Simulation summary

ordered Sn0.5Si2Ge1.5C in #8 ([001] axis strained uniaxially by -2%) was studied in PBE, where its length of lattice vector a equals 12.36 Å, its lattice parameter b equals 3.597 Å, its lattice parameter c equals 8.793 Å, its density ρ equals 4.565 g cm⁻³, its avg. NN distance rNN equals 2.092 Å and its shortest Sn–neighbor distance in the first coordination shell equals 2.246 Å. W3Fe2C in #213 was studied in PBE, where its net magnetic moment μ equals 0.7 μB/atom. K2NiF4-type SRO214 (+3% (100) biaxial strain, out-of-plane dimension fixed) was studied in PBE (remark: doubtful), where its largest local spin magnetic moment μ_spin equals 0.352 Bohr magnetons and its strain energy per atom equals 20.63 meV atom⁻¹. Within HSE06@PBE, Ba6GeN2Te in #187 (biaxial ε∥ = -0.5%, (0001) plane) (remark: doubtful: the step to a band edge, which was taken from another method's bands, may not hold here) is found to have a computed smallest direct gap of 0.669 eV. Fe7Pd in #65 ([100] axis strained uniaxially by +2%) was studied in PBE, where its net magnetic moment μ equals 2.2 μB/atom. Within PBE, TiMoIr3Co3 in #115 is found to have a volume of 13 A^3/atom. Sr2TiRuO6 in #123 was studied in HSEsol, where its net magnetic moment μ equals 0.2 μB/atom. Within PBEsol, HfCoGa in #189 (-4.5% (10-10) biaxial strain, out-of-plane dimension fixed) is found to have a near-Fermi-level density of states (DOS, window half-width ≈ 0.2 eV) of 0.640 states/eV per atom, a strain energy per atom of 82.50 meV atom⁻¹ and a mean in-plane normal stress in the tension-positive convention of -22.10 GPa. ZrWS4 in P-6m2 (+2% biaxial strain in the (0001) plane) was studied in PBE+D3(BJ), where its strain energy per atom equals 10.17 meV atom⁻¹ and its mean in-plane normal stress in the tension-positive convention equals 4.366 GPa. chalcopyrite copper gallium selenide (biaxial ε∥ = -0.75%, (001) plane) was studied in LDA, where its length of lattice vector a equals 5.482 Å, its lattice parameter c equals 11.10 Å, its density ρ equals 5.798 g cm⁻³, its avg. NN distance rNN equals 2.368 Å, its shortest Se–neighbor distance in the first coordination shell equals 2.351 Å and its distance from Se to its farthest first-shell neighbor equals 2.417 Å. When unstrained CuGaSe2 (I-42d) is measured, a = 5.618 Å. When unstrained CuGaSe2 (chalcopyrite, I-42d) is measured, the density is 5.56 g/cm³. hcp Al in P63/mmc was studied in revPBE, where its near-Fermi-level density of states (DOS, window half-width ≈ 0.2 eV) equals 0.426 states/eV per atom and its Fermi-surface average of vF equals 14.67 10⁵ m/s. MnPtNi2 in #47 ([001] axis strained uniaxially by -1%) was studied in PBE, where its near-Fermi-level density of states (DOS, window half-width ≈ 0.2 eV) equals 1.173 states/eV per atom, its Fermi-surface average of vF equals 2.403 10⁵ m/s, its spin polarisation in the vicinity of the Fermi level equals -19.07 %, its largest local spin magnetic moment μ_spin equals 3.494 Bohr magnetons, its strain energy per atom equals 0.850 meV atom⁻¹ and its uniaxial stress σ (positive in tension) equals -2.384 GPa.